Simulation summary

| Compound | Space group | Case | lab value | Method | Remark | Result |
|---|---|---|---|---|---|---|
| ordered Ga$_{0.75}$Al$_{0.25}$As | #38 | under 2 GPa | - | DFT-PBE | - | cell length a 4.038 Å; b lattice parameter 8.068 Å; c lattice constant 11.39 Å; theoretical density 4.796 g/cm³; average nearest-neighbor distance 2.466 Å; shortest Al–neighbor distance in the first coordination shell 2.460 Å |
| GeSi2O6 | C222 | +3% biaxial strain in the (010) plane | - | DFT-PBE | - | strain-induced change in total energy 12.77 meV/atom; ⟨σ$_{∥}$⟩ (tension positive) 4.637 GPa |
| ordered AlTe$_{0.25}$Se$_{0.5}$S$_{0.25}$ | #143 | - | - | MACE-MPA-0+D3(BJ) (machine-learned potential) | - | modulus of rigidity (Hill average) 18.28 GPa; isotropic Young's modulus in the Voigt–Reuss–Hill (VRH) scheme 46.30 GPa; highest Gamma-point phonon wavenumber of the calculated cell 426.5 1/cm; total energy with respect to the P3m1-ordered phase -27.45 meV/atom |
| WReSnSe6 | Cm | -1% biaxial strain in the (001) plane | - | PBE+D3(BJ) | - | distance from tungsten to the furthest atom in its first coordination sphere 2.629 Å; strain along the (001) plane normal 0.486 % |
| HfN$_{4}$Si$_{2}$ | #160 | -2% biaxial strain parallel to (11-20) | - | GFN1-xTB (tight binding) | - | harmonic average of the effective mass of holes over crystal directions 1.754 m₀; strain-induced change in total energy 8.567 meV/atom; ⟨σ$_{∥}$⟩ (tension positive) -6.866 GPa |
| zinc-blende InP | #216 | uniaxial [111] strain of -1% | unstrained InP (F-43m): volume 25.41 Å³/atom (diffraction) | RPBE | - | mean atomic volume 26.9 Å3/atom |
| FeMnNiPt | #47 | +0.8% biaxial strain parallel to (010) | - | DFT-PBE | - | N(E) within ~0.2 eV of E$_{F}$ 1.072 states/eV per atom; mean Fermi velocity ⟨v$_{F}$⟩ 2.936 10⁵ m/s; spin polarisation near the Fermi level -42.36 %; largest atomic spin magnetic moment 3.231 Bohr magnetons; strain-induced change in total energy 0.890 meV/atom; ⟨σ$_{∥}$⟩ (tension positive) 1.380 GPa |
| AsBr₆Cs₂Rb | Fm3̄m, cubic | (001) plane strained biaxially by +0.5% | - | DFT (r2SCAN) | - | theoretical density 3.708 g/cm³; average nearest-neighbor distance 3.006 Å; shortest Br–neighbor distance in the first coordination shell 2.643 Å; distance from bromine to the furthest atom in its first coordination sphere 2.652 Å; strain along the (001) plane normal -0.094 % |
| Mg2PH | P-6m2 | at 6 GPa | - | CHGNet 0.3.0 (machine-learned potential) | - | mean atomic volume 17.6 Å3/atom |
| Ba2SrTi3O9 | P3m1 | +1% uniaxial strain along [1-100] | - | DFT-PBE | - | average strain perpendicular to the loading direction -0.322 % |
| LaHfFe4Si4 | C2/m | - | - | DFT-PBEsol | doubtful: it includes the strain energy of another functional's geometry | formation enthalpy -0.63 eV per atom |
| Na$_{2}$O$_{6}$TiW | #123 | - | - | SevenNet-0 (machine-learned potential) | - | mean atomic volume 12.0 Å3/atom |
| AuInSb$_{2}$ | #160 | - | - | DFT-PBE | - | formation enthalpy 0.05 eV per atom |
| ordered Rb$_{0.5}$Li$_{0.5}$F | #15 | uniaxial [100] strain of -1% | unstrained Rb0.5Li0.5F (C2/c): volume 15.92 Å³/atom (diffraction) | DFT-PBEsol | - | mean atomic volume 15.5 Å3/atom |
| Br$_{2}$Pb | - | two-dimensional crystal, ε$_{biax}$ = +1.2% in plane | - | HSE06@PBE | - | calculated bandgap energy 3.49 eV |
| ordered Ge$_{0.75}$Si$_{0.25}$ | #164 | - | - | RPBE | without LO-TO splitting | top zone-centre optical mode 374 1/cm |
| CrMo$_{2}$N$_{3}$ | #36 | +2.4% biaxial strain parallel to (001) | - | AM05 | - | N(E) within ~0.4 eV of E$_{F}$ 0.652 states/eV per atom |
| Hf$_{2}$S$_{8}$SnTi | #8 | -1.5% biaxial strain parallel to (100) | - | PBE+D3(BJ) | - | harmonic average of the effective mass of holes over crystal directions 0.644 m₀; strain-induced change in total energy 5.179 meV/atom; ⟨σ$_{∥}$⟩ (tension positive) -2.558 GPa |
| STi$_{2}$ | #164 | - | STi2 (Pnnm): volume 14.72 Å³/atom (diffraction) | DFT (LDA) | - | mean atomic volume 15.3 Å3/atom |
| Hf$_{3}$N$_{4}$ | #220 | - | - | DFT-PBE | - | mean atomic volume 15.7 Å3/atom |
| GeHf$_{3}$O$_{8}$ | #215 | +2% biaxial strain parallel to (111) | - | vdW-DF | - | effective mass of electrons 1.63 m₀ |
| rhombohedral Al4C3 | R-3m | +3.6% biaxial strain in the (11-20) plane | - | DFT-PBEsol | doubtful | harmonic average of the effective mass of holes over crystal directions 0.644 m₀ |
| C$_{3}$N$_{5}$Nb$_{8}$ | #38 | - | - | DFT-PBEsol | - | cell length a 2.971 Å; b lattice parameter 11.38 Å; c lattice constant 10.27 Å; theoretical density 8.121 g/cm³; average nearest-neighbor distance 2.219 Å; shortest Nb–neighbor distance in the first coordination shell 2.214 Å |
| ordered CdSn$_{0.5}$Ge$_{0.5}$O$_{3}$ | #146 | - | - | PET-MAD-S 1.6 (machine-learned potential) | - | mean atomic volume 11.3 Å3/atom |